{"formula": "hexagonal yttrium disilicide", "case": "uniaxial [0001] strain of +0.8%", "experiment": "unstrained YSi2 (P6/mmm): volume = 17.53 Å³/atom (diffraction)", "xc": "DFT-PBEsol", "average volume per atom [Å³/atom]": 18.7}
{"formula": "AuTa5", "sg": "C2/m", "xc": "HISS", "average volume per atom [Å³/atom]": 17.8}
{"formula": "CuNb2Sb3", "sg": "P-4m2", "case": "-0.75% uniaxial strain along [001]", "xc": "DFT-HSE06", "average volume per atom [Å³/atom]": 19.5}
{"formula": "N2NbZr", "sg": "Pmmn", "xc": "DFT (LDA)", "average volume per atom [Å³/atom]": 10.8}
{"formula": "CuPt2", "sg": "I4/mmm", "xc": "DFT-PBEsol", "average volume per atom [Å³/atom]": 13.8}
{"formula": "Al2S2Te", "sg": "I41md", "xc": "DFT (LDA)", "average volume per atom [Å³/atom]": 24.1}
{"formula": "AuInSe2", "sg": "C2", "xc": "DFT-PBEsol", "average volume per atom [Å³/atom]": 25.5}
{"formula": "In2LaRh", "sg": "Cmcm", "experiment": "volume = 22.85 Å³/atom (diffraction)", "xc": "DFT-HSE06", "average volume per atom [Å³/atom]": 23.1}
{"formula": "VP2 (vanadium diphosphide)", "sg": "C2/m", "xc": "DFT-r2SCAN", "average volume per atom [Å³/atom]": 13.6}
{"formula": "ScW5", "sg": "Cmmm", "xc": "DFT-PBEsol", "average volume per atom [Å³/atom]": 16.1}
{"formula": "BiGa2Sb", "sg": "P-4m2", "xc": "r²SCAN+rVV10", "average volume per atom [Å³/atom]": 30.1}
{"formula": "antiperovskite InNSc3", "case": "uniaxial [111] strain of -2%", "experiment": "unstrained InNSc3 (Pm-3m): volume = 17.60 Å³/atom (diffraction)", "xc": "r²SCAN+D3(BJ)", "average volume per atom [Å³/atom]": 17.2}
{"formula": "H4KNS4W", "sg": "I-4", "xc": "HSE06+D3", "average volume per atom [Å³/atom]": 20.2}
{"formula": "ZrPt2S2Te4", "sg": "P3m1", "xc": "rVV10", "average volume per atom [Å³/atom]": 25.2}
{"formula": "A15 Cr3Pt", "sg": "Pm-3n", "case": "at 1.5 GPa", "experiment": "Cr3Pt (Pm-3n) at ambient pressure: volume = 13.03 Å³/atom (diffraction)", "xc": "DFT-HSE06", "average volume per atom [Å³/atom]": 12.1}
{"formula": "SbZr3", "sg": "Pm-3m", "xc": "DFT-PBEsol", "average volume per atom [Å³/atom]": 21.3}
{"formula": "Pb2Se2TeZn", "sg": "P-3m1", "xc": "PET-MAD-S 1.6 (machine-learned potential)", "average volume per atom [Å³/atom]": 27.1}
{"formula": "AsBr2CaClPb2", "sg": "P4/mmm", "xc": "DFT-HSE06", "average volume per atom [Å³/atom]": 31.9}
{"formula": "MgGeP2 (magnesium germanium phosphide)", "sg": "I-42d", "xc": "r²SCAN-L", "average volume per atom [Å³/atom]": 21.9}
{"formula": "Al4Ga3Y2Zn", "sg": "P-4m2", "xc": "PET-OMAD-S (machine-learned potential)", "average volume per atom [Å³/atom]": 18.6}
{"formula": "CaAl2O4 (monocalcium aluminate)", "sg": "P21/m", "case": "uniaxial [100] strain of +2.4%", "experiment": "unstrained CaAl2O4 (P21/c): volume = 12.76 Å³/atom (diffraction)", "xc": "DFT-PBEsol", "average volume per atom [Å³/atom]": 10.5}
{"formula": "AlCu2S4Tl", "sg": "I-42m", "xc": "DFT-r2SCAN", "average volume per atom [Å³/atom]": 20.2}
{"formula": "Cd2HgSe4Zn", "sg": "Amm2", "xc": "DFT (LDA)", "average volume per atom [Å³/atom]": 26.2}
{"formula": "GeTiZn2", "sg": "P4/mmm", "xc": "DFT-PBEsol", "average volume per atom [Å³/atom]": 14.4}
{"formula": "Ag3Al", "sg": "Pmm2", "xc": "MS-B86bl", "average volume per atom [Å³/atom]": 16.6}
{"formula": "TiTaAgC", "sg": "R3m", "xc": "DFT-PBEsol", "average volume per atom [Å³/atom]": 14.2}
{"formula": "Ge5Pb", "sg": "P-4m2", "xc": "DFT-PBEsol", "average volume per atom [Å³/atom]": 25.7}
{"formula": "In2O6TiZn", "sg": "R3", "case": "uniaxial [0001] strain of -3%", "xc": "SevenNet-l3i5 (machine-learned potential)", "average volume per atom [Å³/atom]": 12.1}
{"formula": "Cd2HgMgS4", "sg": "P3m1", "xc": "DFT (LDA)", "average volume per atom [Å³/atom]": 23.5}
{"formula": "BiF6InV", "sg": "P3", "xc": "MACE-MPA-0 (machine-learned potential)", "remark": "doubtful: it relaxed to a cell whose proportions differ from the given one's by over 8%", "average volume per atom [Å³/atom]": 20.7}
{"formula": "AgI4Sc", "sg": "I-4", "case": "at p = 3 GPa", "xc": "r²SCAN+D3(BJ)-ATM", "average volume per atom [Å³/atom]": 34.7}
{"formula": "LaOY3", "sg": "P4/mmm", "xc": "MACE-MPA-0 (machine-learned potential)", "average volume per atom [Å³/atom]": 26.0}